{"compound": "Sr2TiRuO6", "space_group": "I4/m", "system": "-1% biaxial strain in the (110) plane", "method": "PBE", "V/N [Å³ per atom]": 12}
{"compound": "ordered PbZnS₀.₅Te₁.₅", "space_group": "Pm", "method": "PBEsol", "V/N [Å³ per atom]": 29}
{"compound": "Bi4AsO4I", "space_group": "C2/m", "system": "-1.5% uniaxial strain along [001]", "method": "r2SCAN", "V/N [Å³ per atom]": 20}
{"compound": "Mn2AlB2 MAB phase", "space_group": "Cmmm", "system": "-0.8% uniaxial strain along [100]", "measured": "unstrained Mn2AlB2 (Cmmm): volume = 9.35 Å³/atom (diffraction)", "method": "PBE", "V/N [Å³ per atom]": 9}
{"compound": "PdSi", "space_group": "Pm3̄m", "measured": "PdSi (Pnma): volume = 14.65 Å³/atom (diffraction)", "method": "PET-OMat-S (machine-learned potential)", "V/N [Å³ per atom]": 14}
{"compound": "In2TeSe", "space_group": "R3m", "method": "r2SCAN+rVV10", "V/N [Å³ per atom]": 33}
{"compound": "TiMo₂PtS₈", "space_group": "P3m1", "method": "PBE+D3(BJ)", "V/N [Å³ per atom]": 18}
{"compound": "SiGe", "space_group": "P3m1", "system": "at 2 GPa", "method": "GFN1-xTB (tight binding)", "V/N [Å³ per atom]": 23}